HSEsol run on Zn2Cd3O5 in #139, at the lattice parameters of Mg3Zn2O5 finished: calculated band gap = 1.66 eV [experiment: Cd0.6Zn0.4O (alloy, Fm-3m): optical gap 3.0 eV (film, Transmission and reflection)]
PBE run on Cd3Pd in #221, at the lattice parameters of ZrCd3 finished: bulk modulus = 40 GPa
PBEsol run on NiRu in #12 finished: volume = 11.9 Å³ per atom
rev-vdW-DF2 run on Ta2Si3C3Sn2 in R3m finished: calculated band gap = 0.00 eV
PBEsol run on Al2Ga3P2Sb3 in #44 finished: density = 4.587 g/cm³, mean distance to the nearest neighbour = 2.456 Å, lattice constant a = 4.135 Å, lattice constant b = 20.67 Å, lattice constant c = 5.848 Å, mean distance from the P site to its 4 nearest neighbours = 2.403 Å
PBEsol run on perovskite-type Mn4C in #221 (remark: doubtful) finished: density of states within about 0.2 eV of the Fermi level = 0.804 states/eV per atom, largest spin moment on one atom = 3.005 μB
PBE+U run on Ni3MnCo2O8 in #166 finished: formation energy = -1.39 eV per atom
rev-vdW-DF2 run on 1T-MoSe2 finished: volume = 20.4 Å³ per atom
PET-MAD-S 1.6 (machine-learned potential) run on TiHfO4 in #47, +2.25% shear deformation between [100] and [010] finished: energy relative to the unstrained cell = 2.081 meV/atom, shear stress = 2.566 GPa
HSE06 run on PtSnS4, 2D form, uniaxial ε = +1% along the shortest lattice translation finished: ionization potential = 6.84 eV
PBE run on Pb2Pt3TeS in #160 finished: volume = 23.8 Å³ per atom
LDA run on CuSn3O4 in P4mm, -1.6% biaxial strain in the (001) plane finished: density of states within about 0.2 eV of the Fermi level = 0.207 states/eV per atom
PET-OMat-S (machine-learned potential) run on Ni3Pd4Co3 in #8, uniaxial [100] strain of -2.4% finished: volume = 12.7 Å³ per atom
MACE-MPA-0 (machine-learned potential) run on perovskite YLaO3, Pna2_1 starting structure finished: energy relative to the Cm structure = -19.61 meV/atom
HSE06 run on CuLiS in #194, (0001) biaxial strain, ε_∥ = +3%, ε_⊥ = 0 finished: calculated smallest direct gap = 1.489 eV
r²SCAN run on NbTi2TaO8 in #47 finished: net magnetic moment = 0.14 μB per atom
B3LYP run on Ge5Si3 in Cm finished: calculated band gap = 1.21 eV
PBE run on TaZrSi2 in #47 finished: volume = 17.0 Å³ per atom
PET-MAD-S 1.6 (machine-learned potential) run on Nb2VCN2 in #5 (remark: without LO-TO splitting) finished: highest zone-center phonon frequency = 677 cm⁻¹
PET-OMAD-S (machine-learned potential) run on ZnHgCd3Se5 in #9 finished: volume = 27.0 Å³ per atom
GFN1-xTB (tight binding) run on TiO2 in #29, at p = 6 GPa finished: volume = 8.8 Å³ per atom [experiment: TiO2 (P42/mnm) at ambient pressure: volume 10.41 Å³/atom (diffraction)]
mBJ run on Ga2YN3 in #15 (remark: doubtful) finished: hole mass (harmonic mean over directions) = 1.189 m_e
PBE+D3 run on Ga4AsPSb2 in #6 (remark: doubtful: the cell isn't fully relaxed) finished: volume = 25.6 Å³ per atom
PBEsol run on BaSrHfNbO6 in P4/nmm (remark: doubtful: it includes the strain energy of another functional's geometry) finished: formation energy = -3.17 eV per atom
r²SCAN run on Ni6HfGe3Si3 in #187 finished: density of states within about 0.4 eV of the Fermi level = 0.526 states/eV per atom
PBEsol run on SnPb7Pt2 in #8, (001)-plane biaxial strain: +1% finished: longest distance from Pt to its first shell of neighbours = 2.959 Å, strain normal to the (001) plane = -1.032 %
LDA run on SbVCl4I4 in #47 finished: density of states within about 0.2 eV of the Fermi level = 0.460 states/eV per atom, spin polarisation near the Fermi level = 44.53 %, largest spin moment on one atom = 0.821 μB
PET-MAD-S 1.6 (machine-learned potential) run on Be2Na2AsSb in #187 finished: bulk modulus = 38 GPa
PW91 run on Co4GeSi in P-6m2 finished: formation energy = -0.16 eV per atom
PBE+D3(BJ) run on TiSnSe4 in P3m1 finished: lattice constant a = 3.676 Å, lattice constant c = 12.06 Å, density = 5.674 g/cm³, mean distance to the nearest neighbour = 2.636 Å, shortest distance from Se to its first shell of neighbours = 2.582 Å, longest distance from Se to its first shell of neighbours = 2.689 Å
PBEsol run on L11 PtCu in #166, at the lattice parameters of NiPt (remark: doubtful) finished: density of states within about 0.2 eV of the Fermi level = 0.403 states/eV per atom
rVV10 run on Al2ScInN4 in #111 finished: calculated smallest direct gap = 2.363 eV